We ran HSE06 on a neutral vacant Ag site (4-fold site) in BaAg2CuF8 (I-4, no. 82) (24-atom cell) and found that its density of states within about 0.4 eV of the Fermi level is 0.114 states/eV per atom, its spin polarisation near the Fermi level is -100 %, its net spin moment of the cell is 1 μB and its largest spin moment on one atom is 0.536 μB.
We ran r²SCAN+rVV10 on Ni6In2N (P4/mmm, no. 123) and found that its density of states within about 0.4 eV of the Fermi level is 0.707 states/eV per atom.
We ran HSE12 on Ag4Au4Al (Cm) and found that its density of states within about 0.4 eV of the Fermi level is 0.233 states/eV per atom.
When Pt substituting for Rh in La5Rh2In (Fmmm) (1 in 8) is calculated with r²SCAN, the density of states within about 0.4 eV of the Fermi level is 0.995 states/eV per atom.
As measured, CePd2Ge2 (I4/mmm) has an ordered moment of 0.85 μB (ThCr2Si2-type tetragonal, powder, for Ce, 1.8 K, neutron diffraction). We ran HSE06 on CePd2Ge2 (I4/mmm, no. 139) and found that its density of states within about 0.4 eV of the Fermi level is 0.416 states/eV per atom, its spin polarisation near the Fermi level is 0.15 % and its largest spin moment on one atom is 0.959 μB.
We ran r²SCAN on a neutral vacant Al site (site 3 of 5) in Zn3GaAl12 (P4/mmm, no. 123) (32-atom cell) and found that its density of states within about 0.4 eV of the Fermi level is 0.360 states/eV per atom.
We ran r²SCAN on Li2ReO3 (R-3c) and found that its density of states within about 0.4 eV of the Fermi level is 0.116 states/eV per atom, its spin polarisation near the Fermi level is 14.08 % and its largest spin moment on one atom is 1.790 μB.
When neutral interstitial N in CaPtAuAl2 (P4/nmm, no. 129) (30-atom cell) is calculated with r²SCAN+SOC, the density of states within about 0.4 eV of the Fermi level is 0.415 states/eV per atom.